Calculations on beta-silicon nitride (P = 9 GPa) with PBEsol yield a lowest optical phonon at the zone centre (negative if imaginary) of 166.2 cm⁻¹, a mean lattice thermal conductivity at 300 K of 132.4 W/(m K), a lattice thermal conductivity across the c axis at 300 K of 85.92 W/(m K), a lattice thermal conductivity along the c axis at 300 K of 225.5 W/(m K) and a mean lattice thermal conductivity at 300 K with a single isotope of each element of 137.3 W/(m K). In experiments on Si3N4 (P63/m) at ambient pressure, the thermal conductivity is 20 W/(m K) (ceramic, 300 to 1260 K, hot-pressed, mean over range) and the thermal conductivity is 69 W/(m K) (in the basal plane, 300 K). In experiments on Si3N4 (β, P63/m) at ambient pressure, the thermal conductivity is 180 W/(m K) (along c, individual grain in sintered ceramic, thermoreflectance microscopy).
Calculations on PtSrAs in I41md, tetragonal with PBEsol yield a resistivity times mean free path, ρλ (along c) of 28.87 10⁻¹⁶ Ω m² and an energy relative to the P63/mmc structure of -15.50 meV/atom.